Simulation summary

Formula & Space group & Case & measured & Functional & Theoretical minimum vertical band gap [eV] \\
\hline
patronite VS4 & C2/c & - & band gap 1.0 eV (approximate) & GW (G₀W₀@HSE06) & 2.035 \\
BaIn2O4 (barium indium oxide) & Fd-3m & 3 GPa & BaIn2O4 (monoclinic, P21/c) at ambient pressure: band gap 2.8 eV (powder, diffuse reflectance) & DSH & 4.565 \\
SrSc2O4 & Fd-3m & - & - & revM06 & 7.710 \\
Sn3SeS5 & R3 & -2.25% [11-20] uniaxial strain, lateral dimensions fixed & - & DSH & 2.463 \\
ZnHg4STe4 & Imm2 & - & - & r2SCANh & 0.187 \\
HgHfF6 (mercury hafnium fluoride) & Fm-3m & - & - & DFT-HSE06 & 6.508 \\
K2PbHfTe4 (potassium lead hafnium telluride) & P2/m & 0.5 GPa & - & DD-PBE0 & 0.964 \\
ZnCdSSe & Cm & - & Cd0.5Zn0.5S0.5Se0.5 (wurtzite, P63mc): band gap 2.45 eV (film, 300 K, optical transmission) & DFT (LDA) & 0.813 \\
In2Ga3BP6 & Pmm2 & fixed In2Ga3BAs6 cell & - & HISS & 1.466 \\
CdZn4Se5 (cadmium zinc selenide) & R3m & - & Cd0.2Zn0.8Se (alloy, zincblende, F-43m): band gap 2.37 eV (film, 300 K, spectroscopic ellipsometry) & LMBJ & 2.281 \\
LiYSe2 (lithium yttrium selenide) & R-3m & - & - & DFT-HSE06 & 3.618 \\
Al2PAs & Pmc21 & 6 GPa & - & DD-RSH-CAM & 2.512 \\
Zn2ZrO4 (zinc zirconium oxide) & Fd-3m & - & - & DFT-HSE06 & 4.643 \\
In2AlN3 (indium aluminum nitride) & I-4m2 & +1.5% biaxial strain in (001), no Poisson relaxation & - & M06-HF & 7.620 \\
Pb3Sc4O9 (lead scandium oxide) & R-3 & fixed Ba3Sc4O9 cell & - & M06-SX & 3.681 \\
TlCu3S2 (thallium copper sulfide) & C2/m & - & - & DFT (LDA) & 0.395 \\